DFT results

According to GW (G0W0@PBE), TlCl (Fm$\bar{3}$m, no. 225) has a computed band gap of 4.0 eV. As measured, TlCl (cubic, Pm-3m) has a band gap of 3.2 eV.

According to PBEsol+U, NbTaO$_{5}$ (Pmn2$_{1}$, no. 31) has a computed band gap of 1.8 eV.

According to LDA, HgZn3S3Te (Cm) (+1.5% uniaxial strain along [001], other dimensions held) has a computed band gap of 0.0 eV.

According to GW (G0W0@PBE), zinc-blende SiGe has a computed band gap of 1.0 eV. Measurements on Si0.5Ge0.5 (alloy, amorphous) find an optical gap of 1.45 eV (film, hydrogenated a-Si,Ge:H, about 50 at.% Ge, glow discharge, Tauc plot).

According to HSEsol, TaSc$_{2}$KO$_{6}$ (P4mm, no. 99) has a computed band gap of 3.5 eV.

At the HSE06@PBE level, a nanosheet of Bi$_{3}$SbTe$_{6}$ shows a computed band gap of 1.2 eV.

At the optB88-vdW level, In4As3Sb (Cm) (+0.8% uniaxial strain along [100]) shows a computed band gap of 0.0 eV.

According to LDA, matlockite-type SrFCl (P4/nmm) has a computed band gap of 5.6 eV.

According to PBE, RbTlSnF6 (P3m1) has a computed band gap of 4.9 eV.

According to PBE0@PBE, Sn$_{4}$S$_{7}$Se (R3m, no. 160) has a computed band gap of 2.4 eV.

According to HSE06@PBE, Al$_{2}$BiLaO$_{6}$ (R32, no. 155) has a computed band gap of 3.9 eV.

According to vdW-DF2, Mo$_{3}$CrO$_{12}$ (Pm, no. 6) (uniaxial strain ε = +0.5% along [010]) has a computed band gap of 1.0 eV.

According to HSE06@PBE, Mg2CdZnO4 (P3m1) (P3m1 order with 40% unlike pairs) has a computed band gap of 2.3 eV.

At the B3LYP level, Ga$_{5}$InN$_{6}$ (P3m1, no. 156) shows a computed band gap of 2.4 eV.

At the LAK level, W4MoCAs4 (P3m1) (-2.25% biaxial strain in the (11-20) plane, other dimensions held) shows a computed band gap of 0.0 eV.

At the PBEsol level, SrPd2P2 (I4/mmm) shows a computed band gap of 0.0 eV. When it is measured, the band gap is 0 eV (a metal, no gap).

According to PBE, NiCoSi$_{4}$ (P4/mmm, no. 123) (under biaxial strain of +2% in the (001) plane) has a computed band gap of 0.0 eV.

At the HSE06@PBE level, AlGaAs$_{2}$ (Pmn2$_{1}$, no. 31) shows a computed band gap of 1.7 eV.

According to r2SCAN+rVV10, SnGe$_{3}$Si$_{2}$N$_{8}$ (Pm, no. 6) (+6.75% shear, axes [001] and [010]) has a computed band gap of 2.7 eV.

According to SCAN, Ti9Nb (P-6m2) has a computed band gap of 0.0 eV. In experiments on Nb0.1Ti0.9 (alloy), the band gap is 0 eV (a metal, no gap).

According to B3LYP, HfO2 (P42/nmc) has a computed band gap of 6.5 eV. In the lab, HfO2 (phase not stated) shows a band gap of 5.8 eV (approximate value).

At the GFN1-xTB (tight binding) level, Mo$_{4}$SeS$_{7}$ (Cm, no. 8) (remark: doubtful: it relaxed to a cell whose proportions differ from the given one's by over 8%) shows a computed band gap of 0.9 eV.

At the HSE06@PBE level, Ge$_{2}$CO$_{6}$ (C2, no. 5) (under biaxial strain of +1.6% in the (001) plane) shows a computed band gap of 5.6 eV.

According to PBE, AlCoMnNb (F$\bar{4}$3m, no. 216) (under biaxial strain of -0.5% in the (001) plane) (remark: doubtful: the gap is so narrow that the bands may be crossed or inverted) has a computed band gap of 0.1 eV.